DFT results

formula	symmetry	theory	result	expt.
Rb2AgBrF8	Immm	HSE06	calculated minimum direct band gap 2.86 eV; calculated E_g (with SOC) 2.87 eV	-
Bi5In2O12	C2/m	HSE06	calculated energy gap for one spin direction 1.89 eV	-
ScHf2Ni4Ge4	Immm	r2SCAN	average atomic basin volume of scandium from Bader analysis 11.2 Å³; average atomic basin volume of hafnium from Bader analysis 13.4 Å³; average atomic basin volume of nickel from Bader analysis 13.1 Å³; average atomic basin volume of germanium from Bader analysis 18.0 Å³	-
perovskite cesium cadmium fluoride	-	r2SCAN	single-crystal elastic constant C11 116 GPa; single-crystal elastic constant C12 40.0 GPa; single-crystal elastic constant C44 23.5 GPa	C11 107.8 GPa (elastic wave velocities), C12 40.5 GPa (elastic wave velocities), C44 25 GPa (elastic wave velocities)
Nb3Sb3O13	Cm	HSE06	calculated minimum direct band gap 3.97 eV; calculated E_g (with SOC) 3.90 eV; calculated lowest direct bandgap including spin-orbit interaction 3.96 eV	-
LaInMo2O8 (lanthanum indium molybdenum oxide)	P-3m1	HSE06	calculated minimum direct band gap 4.06 eV; calculated E_g (with SOC) 4.04 eV	-
C12H12Dy2N2O16	P-1	r2SCAN+rVV10	energy separation ΔE to the next valence band 0.07 eV	-
Y2NiAl3	P63/mmc	r2SCAN	ρ × λ (worst axis) 18.2 ×10⁻¹⁶ Ω m²	-
La3Ni7Si4 (lanthanum nickel silicide)	C2/m	r2SCAN	V/N 16 Å^3/atom	-
Na3FeSiO4(BO3)	P2_1/m	r2SCAN+U	formation energy relative to the convex hull 41 meV atom⁻¹; crystallographic density D_x 3.03 g cm⁻³	-
Sr2Ni3PdGe4 (strontium nickel palladium germanide)	P-4m2	r2SCAN	formation energy from the elements -0.5 eV/atom	-
Sr2Mg4Zn3Ga intermetallic	P-4m2	r2SCAN	Sr 4d projected DOS at the Fermi level (states/eV per Sr atom) 1.12; Zn 3d projected DOS at the Fermi level (states/eV per Zn atom) 0.005; Ga 4s projected DOS at the Fermi level (states/eV per Ga atom) 0.049; Ga 4p projected DOS at the Fermi level (states/eV per Ga atom) 0.69	-
LaBS3	Pna21	r2SCAN	electron effective mass along c 2.2 m₀; m_e* along a 2.4 m₀; electron effective mass along b 4.6 m₀	-
ZrNbP (zirconium niobium phosphide)	Pnma	r2SCAN	zirconium 4d occupation number per atom 3.1; occupied Zr 4d band centre relative to E_F -2.57 eV; niobium 4d occupation number per atom 4.4; occupied Nb 4d band centre relative to E_F -2.61 eV; phosphorus 3p occupation number per atom 3.6; occupied P 3p band centre relative to E_F -4.71 eV	-
ZrNbNi2Ge4 (zirconium niobium nickel germanide)	P4mm	r2SCAN	reflectance at 450 nm 54 %; reflectance at 550 nm 52 %; reflectance at 633 nm 56 %; reflectance at 650 nm 56 %	-
CsGdPo2	R-3m	r2SCAN+rVV10	electron effective mass in the ab plane 0.54 m₀; electron effective mass along c 0.83 m₀	-